Ge2Bi2Se5 (space group R3m) by rVV10 -> volume 28.1 Å³/atom
ScZn3GaO6 (space group R3m, rhombohedral) by hybrid DFT (HSE06) -> theoretical band gap 3.40 eV
Zn2HgTe3 (space group I212121, orthorhombic) by DFT-PBEsol -> volume 26.8 Å³/atom
CuPbBi (space group F-43m, cubic) by PET-OMat-S (machine-learned potential) -> bulk modulus 53 GPa
rock-salt calcium oxide by MACE-MPA-0+D3(BJ) (machine-learned potential) -> volume 13.7 Å³/atom; vs lab value: volume = 13.92 Å³/atom (300 K, diffraction)
Sn2GeSi (space group Pmm2, orthorhombic), -2.25% axial strain in the [010] direction by SCAN -> theoretical band gap 0.00 eV
rubidium tetrachloromanganate(II) (Rb2MnCl4) (space group I4/mmm, tetragonal) by DFT-PBEsol -> net moment 0.00 μB/atom
InAlPSb (space group Pmm2, orthorhombic) by hybrid DFT (HSE06) -> theoretical smallest direct gap 0.874 eV
EuPdGe3 (space group I4mm, tetragonal) by DFT (r2SCAN) -> energy of formation -0.61 eV/atom
TaNbCu3Al3 (space group P4mm, tetragonal), +3% (001) biaxial strain, out-of-plane dimension fixed by DFT (r2SCAN) (remark: without LO-TO splitting) -> top optical phonon 308 cm-1
W3MoGeSi7 (space group P4mm, tetragonal) by DFT (r2SCAN) -> energy of formation -0.30 eV/atom
HfPdAgCd (space group F-43m, cubic) by PET-OMAD-S (machine-learned potential) (remark: without LO-TO splitting) -> top optical phonon 155 cm-1
Cu2Si (space group Immm, orthorhombic) by vdW-DF2 (remark: doubtful: it relaxed to a cell whose proportions differ from the given one's by over 8%) -> bulk modulus 78 GPa
B2NP (space group P3m1, trigonal), +3% (10-10) biaxial strain, out-of-plane dimension fixed by hybrid DFT (HSE06) (remark: without LO-TO splitting) -> top optical phonon 934 cm-1
Y2SnMoO8 (space group I-4, tetragonal) by CHGNet 0.3.0+D3(BJ) (machine-learned potential) (remark: without LO-TO splitting) -> top optical phonon 797 cm-1
GaAl5N6 (space group P3m1, trigonal) by DD-RSH-CAM -> theoretical band gap 4.94 eV
NbMnRu2 (space group P4/mmm, tetragonal) by PBEsol+DMFT -> theoretical band gap 0.00 eV
W2Al (space group P-3m1, trigonal) by DFT (r2SCAN) -> resistivity times mean free path, ρλ (in the basal plane) 8.795 10⁻¹⁶ Ω m², resistivity times mean free path, ρλ (along c) 11.74 10⁻¹⁶ Ω m²
K2HgSiSe4 (space group I-42m, tetragonal), -2.4% axial strain in the [001] direction by HSE06+BSE -> binding energy of the lowest direct exciton 0.444 eV, energy of the lowest bright exciton 2.491 eV
KNa2AsS4 (space group I-42m, tetragonal) by DFT (LDA) -> hole mass (harmonic mean over directions) 1.423 m_e, elastic constant C11 58.15 GPa, elastic constant C12 20.21 GPa, elastic constant C13 16.66 GPa, elastic constant C33 31.68 GPa, elastic constant C44 9.05 GPa
Ca2NiPtGa (space group Imm2), at 1.5 GPa by MACE-MPA-0 (machine-learned potential) -> volume 20.2 Å³/atom
Ba3Y4O9 (space group R-3) by mTASK -> theoretical smallest direct gap 6.159 eV; vs lab value: Ba3Y4O9 (R3): band gap = 5.59 eV (powder, diffuse reflectance)
AlBNP (space group Pmm2, orthorhombic), (010) biaxial strain, ε = -1% by r2SCAN+D4 -> density of states within about 0.2 eV of the Fermi level 0.143 states/eV per atom, energy relative to the unstrained cell 1.837 meV/atom, mean in-plane stress, positive in tension -2.552 GPa
Mg2CdSe2Te (space group Cmc21, orthorhombic), -3% [100] uniaxial strain, lateral dimensions fixed by DFT (r2SCAN) (remark: without LO-TO splitting) -> top optical phonon 302 cm-1
MgLaCu2P2 (space group P-3m1, trigonal) by hybrid DFT (HSE06) -> elastic constant C33 100.5 GPa, elastic constant C44 28.08 GPa, Poisson's ratio (Hill average) 0.309, longitudinal speed of sound in a polycrystal 5.032 km/s, transverse speed of sound in a polycrystal 2.643 km/s, elastic Debye temperature 338.8 K
Ni2Al (space group I4/mcm, tetragonal), at 8 GPa by r2SCAN-L -> theoretical band gap 0.00 eV
Mo2VSi3 (space group Amm2, orthorhombic) by DFT (r2SCAN) -> theoretical band gap 0.00 eV
Sn2Sc2Te5 (space group P-3m1, trigonal) by rVV10 -> energy of formation -0.74 eV/atom
SrMo2Si2C (space group P4/mmm, tetragonal) by DFT-PBEsol -> energy of formation -0.34 eV/atom
Ru2C (space group Pnnm) by HISS -> density of states within about 0.2 eV of the Fermi level 0.485 states/eV per atom
HfRuN2 (space group Pmma, orthorhombic) by hybrid DFT (HSE06) -> theoretical band gap 0.00 eV
NaLaVO4 (space group P4/nmm), -2.25% uniaxial strain along [001], other dimensions held by DFT (r2SCAN) (remark: not the ground state) -> mean distance to the nearest neighbour 2.025 Å, shortest distance from O to its first shell of neighbours 1.662 Å, longest distance from O to its first shell of neighbours 2.836 Å